Simulation summary

optPBE-vdW predicts that wolframite WNiO4 (remark: not the ground state) has a largest local spin magnetic moment μ_spin of 1.548 Bohr magnetons. Experimentally, it has an ordered moment of 2.25 μB (single crystal, for Ni, single-crystal neutron diffraction).
HSE06 hybrid DFT gives Sn_P (next to 1 La, 2 Sc and 3 Y) in ScY2LaP4 (#10) (site fraction 1/16) a substitution energy E_sub of 3.00 eV.
HSEsol predicts that MoGaO4F (#129) has a theoretical E_gap of 4.40 eV.
DFT (PBEsol) gives MnSc3S6 (#146) an electronic density of states near the Fermi level (within about 0.4 eV) of 0.271 states/eV per atom, a spin polarization near EF of 80.54 % and a largest local spin magnetic moment μ_spin of 3.490 Bohr magnetons.
DFT (PBEsol) predicts that CoTiSi4(11-20) (#166) (3.6 Å slab) has a work function φ of 4.59 eV.
TASK gives Pt_Au in L10 CuAu (#123) (site fraction 1/16) an electronic density of states near the Fermi level (within about 0.4 eV) of 0.245 states/eV per atom.
r2SCAN+D3(BJ) gives Ga_Ta in 2H-TaSe2 (site fraction 1/8) a lattice parameter a of 3.465 Å, a length of lattice vector c of 13.00 Å, an average of the 6 shortest interatomic distances from the doping site of 2.633 Å and a volumetric strain based on volume per atom of 1.216 %.
HSE06 hybrid DFT predicts that the (100) surface of In2BiO5 (C2/c) (10.3 Å film) (remark: doubtful: the cell's symmetry or starting geometry may have kept it from a lower structure) has a work function φ of 5.69 eV.